First-principles data

## Pd4Ag5 (Immm), +3% biaxial (100) strain at constant perpendicular cell length
EAM (force field) results
energy relative to the unstrained structure: 22.60 meV/atom
mean in-plane normal stress in the tension-positive convention: 6.887 GPa

## In2AsSb (R3m)
SevenNet-l3i5 (machine-learned potential) results
formation energy: -0.2 eV/atom

## V2Rh2GaAl (P-6m2)
MACE-MPA-0 (machine-learned potential) results
C44: 9.96 GPa
Poisson's ratio (Voigt–Reuss–Hill average): 0.407
polycrystalline P-wave velocity: 5.222 km/s
aggregate shear-wave velocity V_S: 2.071 km/s
Debye temperature (elastic): 289.3 K

## AgIn3Sb3 (I4mm), under an applied pressure of 3 GPa
DFT (PBEsol) results
average volume per atom: 23 Å^3/atom

## MgZn2O3 (P3m1), uniaxial strain ε = -1.2% along [11-20]
DFT (r2SCAN) results
mean transverse normal strain: 0.429 %

## Pd3ZnO6 (Cmmm)
CAM-B3LYP results
remark: doubtful
energy at which optical absorption first reaches 10 per micrometre: 4.554 eV
reflectance R at λ = 589 nm: 21.57 %
n(589 nm): 2.734
extinction coefficient κ (λ = 589 nm): 0.000
n(193 nm): 2.946
extinction coefficient κ (λ = 193 nm): 2.174

## U2Ni2In (P4/mbm), +0.8% isotropic strain within the (001) plane
DFT (PBEsol) results
N(E) within ~0.2 eV of E_F: 2.377 states/eV per atom
spin polarization near E_F: 70.27 %
largest local spin magnetic moment μ_spin: 1.019 Bohr magnetons

## Pd8Al (I4/mmm)
mBEEF results
formation energy: -0.4 eV/atom

## CsBrF2 (R-3m)
DFT (r2SCAN) results
C11: 20.63 GPa
C12: 13.23 GPa
C13: 10.99 GPa
C33: 12.86 GPa
C44: -0.40 GPa

## La2Ni4CuSi3 (P-4m2)
DFT (r2SCAN) results
average volume per atom: 16 Å^3/atom

## MgNi8 (I4/mmm), spins ferromagnetic
DFT (PBEsol) results
a: 7.471 Å
cell length c: 3.518 Å
ρ: 8.352 g/cm3
mean NN distance: 2.420 Å

## ZnRhTe (F-43m), -1.2% isotropic strain within the (110) plane
vdW-DF2 results
average volume per atom: 22 Å^3/atom

## C8H6O4S2W (P-1), at 2 GPa
r2SCAN+D3(BJ) results
remark: doubtful: the cell isn't fully relaxed
average volume per atom: 12 Å^3/atom
measured: C8H6O4S2W (P-1) at ambient pressure: volume 13.60 Å³/atom (100 K, diffraction)

## Co6GaAl5 (Cmmm)
DFT (PBEsol) results
softest optical mode frequency at q = 0 (negative if unstable): 148.2 1/cm

## Co6ZnGe (P4/mmm), ferromagnetic configuration
DFT (r2SCAN) results
N(E) within ~0.2 eV of E_F: 0.557 states/eV per atom
spin polarization near E_F: -45.62 %
largest local spin magnetic moment μ_spin: 2.171 Bohr magnetons

## TiPdPt6 (C2/m)
hybrid DFT (HSE06) results
computed band gap: 0.0 eV